Computed values

DFT-r2SCAN run on GeSi5 in P3m1, no. 156 finished: volume per atom = 20.5 Å^3/atom
MACE-MPA-0 (machine-learned potential) run on Co3NiCu4 in C2, no. 5 (remark: without LO-TO splitting) finished: ω_max(Γ) = 248 cm⁻¹
DFT-PBEsol run on GaAlAsSb in R3m, no. 160, +2.4% biaxial strain in (0001), no Poisson relaxation finished: lowest zone-centre optic mode frequency (negative when imaginary) = 51.66 cm⁻¹
DFT-PBE run on InGa2As3 in Cm, no. 8, shear strain of +1.5% between the [100] and [010] directions finished: calculated bandgap = 0.00 eV
DFT-PBE run on ZrTiO4 in P-4m2 finished: volume per atom = 10.9 Å^3/atom
RPBE run on ordered W0.5Mo0.5Co3 in P-6m2, no. 187, biaxial ε∥ = +1%, (0001) plane finished: average DOS within approximately ±0.2 eV of the Fermi level = 0.730 states/eV per atom, spin polarization around the Fermi energy = -10.69 %, largest on-site spin moment = 0.315 μ_B
DFT-r2SCAN run on TiSn2S3Se3, two-dimensional crystal, uniaxial Δa/a0 = +1% at fixed transverse dimensions, with a the shortest lattice vector (remark: doubtful) finished: E_vac − E_CBM = 6.03 eV
DFT-PBEsol run on EuIn2As2 in P63/mmc, no. 194 finished: largest on-site spin moment = 6.767 μ_B
DFT-PBEsol run on Pb3Sn in P-4m2 (remark: doubtful) finished: ⟨vF⟩ = 6.954 10⁵ m/s
PET-OMat-S (machine-learned potential) run on RuCoNiSi6 in Imm2 (remark: without LO-TO splitting) finished: ω_max(Γ) = 363 cm⁻¹
DFT-PBE run on ordered In0.5Ga0.5N in P3m1, no. 156 finished: calculated minimum direct energy gap = 0.397 eV [experimental value: In0.5Ga0.5N (alloy, wurtzite, P63mc): band gap = 1.75 eV (film, 295 K, optical absorption)]
DFT-PBEsol run on SrAl2ZrO6 in I-42m, at 10 GPa finished: directionally averaged hole effective mass (harmonic mean) = 0.950 mₑ
DFT-r2SCAN run on Ta2Nb4C3 in C2/m, no. 12, 39% unlike-species pairs, C2/m ordering finished: average DOS within approximately ±0.2 eV of the Fermi level = 0.274 states/eV per atom
DFT-PBE run on Fe3Au3O8 in R32, no. 155 finished: net spin moment = 0.60 μ_B/atom
SevenNet-l3i5 (machine-learned potential) run on HgS in P63mc, +2% uniaxial strain along [11-20], other dimensions held finished: energy difference ΔE with respect to the unstrained lattice = 2.294 meV/atom, uniaxial stress σ (positive in tension) = 1.349 GPa
DFT-PBEsol run on ordered Hf0.25Zr0.75O2 in P-4m2, no. 115, biaxial ε∥ = +0.5%, (001) plane finished: energy difference ΔE with respect to the unstrained lattice = 0.837 meV/atom, average in-plane stress (σxx + σyy)/2 (tensile > 0) = 2.855 GPa